First-principles data

According to RPBE+D3, β-lithium nitride (P63/mmc) has a calculated band gap of 1.30 eV. When Li3N (hexagonal alpha-Li3N, P6/mmm) is measured, the band gap is 2.18 eV (single crystal, optical measurement). At the PBE level, MnCoB2 (Pmn21) (+2.4% uniaxial strain along [001]) shows a density of states within about 0.2 eV of the Fermi level of 0.507 states/eV per atom, a spin polarisation near the Fermi level of -49.05 %, a largest spin moment on one atom of 1.826 μB, an energy relative to the unstrained cell of 4.967 meV/atom and a uniaxial stress, positive in tension of 8.229 GPa. According to MS2, W2ReO9 (Cmmm) (remark: doubtful: it includes the strain energy of another functional's geometry) has a formation energy of -1.94 eV/atom. According to r2SCAN, YSc2In2N5 (Imm2) (+2% (001) biaxial strain, out-of-plane dimension fixed) has an energy relative to the unstrained cell of 13.85 meV/atom and a mean in-plane stress, positive in tension of 8.445 GPa. At the PBEsol+D3 level, In2GaAs3 (I-4m2) shows a volume of 26.4 Å³/atom. At the PBE+D3 level, CdHgS2 (P-4m2) shows a calculated band gap of 0.40 eV. According to PBEsol, InSbNAs (P3m1) has a lowest optical phonon at the zone centre (negative if imaginary) of 68.48 cm⁻¹. At the PBEsol level, wurtzite GaN (P63mc) (+1.5% biaxial strain in the (0001) plane) shows an energy relative to the unstrained cell of 6.489 meV/atom and a mean in-plane stress, positive in tension of 6.088 GPa. According to PBEsol, RuCoGa2 (P4/mmm) has a density of states at the Fermi level of 0.483 states/eV per atom and a mean Fermi velocity of 4.213 10⁵ m/s. At the r2SCAN level, an atomically thin sheet of WMoS4 (uniaxially strained in-plane by -1%, normal to a shortest lattice vector) shows an electron affinity of 4.16 eV. At the SCAN level, potassium diiodoargentate (P-3m1) shows a volume of 35.1 Å³/atom. According to SevenNet-l3i5 (machine-learned potential), MgCdZn2Se4 (Amm2) has a formation energy of -0.77 eV/atom. At the PBE level, Hf3ZrTi2N6 (Pm) shows a formation energy of -1.73 eV/atom. At the PET-OMat-S (machine-learned potential) level, Ti3MoN2 (C222) shows a shear modulus (Hill average) of 83.70 GPa, a Young's modulus (Hill average) of 218.2 GPa, a highest zone-centre vibration of the computed cell of 623.2 cm⁻¹ and an energy relative to the Imm2 order of -0.623 meV/atom. According to PBEsol, NiAgIn2 (P2/m) has a volume of 19.3 Å³/atom. According to r2SCAN, beta-Si3N4 (P63/m) (started as P63/m) has a calculated band gap of 4.99 eV. Measurements on Si3N4 (amorphous) find a band gap of 5.0 eV (298 K).